compound, symmetry, system, method, remark, result, measured
InSbTe3, "Cc, #9", -, DFT (PBE), -, ΔEf -0.1 eV/atom, -
intermetallic WCo, "Pm-3m, #221", -, r2SCAN meta-GGA, -, calculated energy band gap 0.0 eV, -
corundum-type gallium oxide, -, -1.5% biaxial strain in the (11-20) plane, GFN1-xTB (tight binding), -, E_strained − E_unstrained 3.234 meV per atom; average in-plane stress (σxx + σyy)/2 (tensile > 0) -3.461 GPa, -
hcp Cu, P63/mmc, "+2.25% biaxial strain in the (10-10) plane, other dimensions held", LDA (VWN), -, electronic density of states near the Fermi level (within about 0.2 eV) 0.333 states/eV per atom; Fermi velocity averaged over the Fermi surface 9.642 10⁵ m/s, -
ordered In0.5Ga0.5S, -, 2D sheet, r2SCAN+D3(BJ), doubtful, E_vac − E_CBM 4.3 eV, -
VCoSi (vanadium cobalt silicide), "F-43m, #216", +3% uniaxial strain along [001], DFT (PBE), -, lowest optical-branch frequency at the BZ center (negative for an imaginary mode) 270.6 cm^-1, -
MoTe4Br, -, "2D sheet, -1% uniaxial strain in its plane, at right angles to a shortest lattice vector", DFT (PBEsol), without LO-TO splitting, highest optical phonon frequency at Γ 287 cm^-1, -
ordered Ge1.5Si1.5N4, "Imm2, #44", +2.25% uniaxial strain along [100], PBE+D3(BJ), doubtful, hole effective mass (harmonic mean over directions) 0.775 m_e, -
ordered Hf0.5Zr0.25Ti0.25N, "Cm, #8", -1.5% biaxial strain in the (001) plane, DFT-LDA, -, longest Hf bond length in the first coordination shell 2.259 Å; lattice strain Δd/d0 of the (001) planes 1.094 %, -
mercuric sulfate, "F-43m, #216", at 8 GPa, TPSS, -, calculated minimum direct band gap 3.024 eV, -
Sn3S2Se4, "P-3m1, #164", P-3m1 order with 33% unlike pairs, PET-OMat-S+D3(BJ) (machine-learned potential), -, energy relative to the ordered P3m1 structure 0.281 meV per atom, -
K4GaTaCl12 (potassium gallium tantalum chloride), "R-3m, #166", -, PET-MAD-S 1.6 (machine-learned potential), -, ΔEf -1.9 eV/atom, -
MgSn5O6 (magnesium tin oxide), "Cm, #8", -, DFT (PBE), -, conduction-band effective mass 0.32 m_e, -
germanium monosulfide, "R3m, #160", -, DFT (PBEsol), -, modulus of rigidity (Hill average) 40.76 GPa; Young's modulus (Voigt–Reuss–Hill average) 97.98 GPa; elastic constant C11 131.2 GPa; elastic constant C12 28.37 GPa; elastic constant C13 34.21 GPa; elastic constant C33 63.20 GPa, -
intermetallic Ni2CoPtAl4, "P4/mmm, #123", -, r2SCAN+rVV10, doubtful: it includes the strain energy of another functional's geometry, ΔEf -0.7 eV/atom, -
Ge2SSe, -, sheet, DFT-LDA, -, E_vac − E_VBM 4.5 eV, -
AlBNAs, "P-6m2, #187", -, rVV10, -, lowest optical-branch frequency at the BZ center (negative for an imaginary mode) -86.40 cm^-1, -
Ba2MnFeO6, P4/mmm, "-2.4% uniaxial strain along [100], other dimensions held", DFT (PBEsol), "doubtful: differences from other cells or methods may come from unequal k-meshes, smearings or other settings", largest on-site spin moment 2.752 Bohr magnetons, -
cesium, "Im-3m, #229", "-2.4% uniaxial strain along [001], other dimensions held", DFT (PBEsol), -, calculated energy band gap 0.0 eV, "unstrained Cs (bcc, Im-3m): band gap = 0 eV (a metal, no gap)"
intermetallic CoAgAl2, "P4/mmm, #123", -, DFT (PBEsol), -, magnetic moment 0.1 μ_B/atom, -
ordered Nb0.75Ta0.25O2, "C222, #21", -, r2SCAN meta-GGA, -, longest Nb bond length in the first coordination shell 2.229 Å, -
1T-zirconium diselenide, -, on the lattice of SnSe2, PBE+D3(BJ), -, modulus of rigidity (Hill average) 23.65 GPa; Young's modulus (Voigt–Reuss–Hill average) 55.93 GPa; elastic constant C11 95.90 GPa; elastic constant C12 15.25 GPa; elastic constant C13 7.01 GPa, -
ordered Hg0.375Zn0.625S, "P3m1, #156", +2% biaxial strain in the (0001) plane, MACE-MPA-0 (machine-learned potential), -, E_strained − E_unstrained 6.011 meV per atom; average in-plane stress (σxx + σyy)/2 (tensile > 0) 2.070 GPa, -
BiIn2GaO6 (bismuth indium gallium oxide), "R3, #146", -, DFT-LDA, -, volume 12 Å^3/atom, -
CaCu5-type NdPt5, -, +1% uniaxial strain along [0001], DFT (PBE), -, electronic density of states near the Fermi level (within about 0.2 eV) 1.743 states/eV per atom; spin polarization near EF 58.57 %; largest on-site spin moment 3.034 Bohr magnetons; E_strained − E_unstrained 1.478 meV per atom; uniaxial stress σ (positive in tension) 2.663 GPa, -
SiSbAsO7, "P63, #173", +2.4% biaxial strain in the (11-20) plane, DFT (PBE), -, cell parameter along the c axis 13.48 Å; ρ 3.754 g/cm3; nearest-neighbor distance averaged over all atoms 1.768 Å; shortest Si nearest-neighbour distance 1.780 Å; longest Si bond length in the first coordination shell 1.852 Å; lattice strain Δd/d0 of the (11-20) planes -1.231 %, -
cubic SrTiO3, Pm-3m, +0.8% uniaxial strain along [110], DFT (PBE), -, volume 12 Å^3/atom, unstrained SrTiO3 (Pm-3m): volume = 11.91 Å³/atom (diffraction)
epsilon1-Cu3Ge, Pmmn, -, DFT (PBEsol), -, lattice parameter a 4.163 Å; lattice parameter b 5.221 Å; cell parameter along the c axis 4.508 Å; ρ 8.922 g/cm3; nearest-neighbor distance averaged over all atoms 2.560 Å; shortest Ge nearest-neighbour distance 2.561 Å, a = 4.2 Å (on the paper's own axes)
intermetallic Al2CoCu, "P4/mmm, #123", on the lattice of Ti2CoCu, WC, -, magnetic moment 0.1 μ_B/atom, -
NbNO, "I41md, #109", -1% uniaxial strain along [110], DFT (PBE), -, mean transverse normal strain 0.421 %, -
Ta3NbO10, Pm, +2.4% biaxial strain in the (001) plane, r2SCAN meta-GGA, doubtful, conduction-band effective mass 0.75 m_e, -
ordered CdS0.5Se0.5, "R3m, #160", -, PET-OMat-S (machine-learned potential), -, volume 28 Å^3/atom, -